Formula; Space group; System; Method; Average volume per atom [Å³/atom]; measured
SnCSi2O8; C2; -1.5% biaxial strain in the (010) plane; CHGNet 0.3.0 (machine-learned potential); 13; -
Nb2WCN2; Amm2; -; PBE; 11; -
MnRh; Pm-3m; -2% biaxial strain in the (001) plane; MACE-MPA-0 (machine-learned potential); 14; unstrained MnRh (Pm-3m): volume 14.10 Å³/atom (diffraction)
TiSn2S6; P-3m1; at 3 GPa; rev-vdW-DF2; 20; -
Ti3VSi2Ge2; Pmmm; -; r²SCAN; 15; -
Cs2PdCl4; P4/mmm; -; PBE; 39; volume 36.76 Å³/atom (diffraction)
rutile CoF2; -; -1.2% biaxial strain in the (001) plane; PBE; 12; unstrained CoF2 (P42/mnm): volume 11.69 Å³/atom (diffraction)
NbWSSe3; P3m1; +2% biaxial strain in the (0001) plane; r2SCAN+D3(BJ); 21; -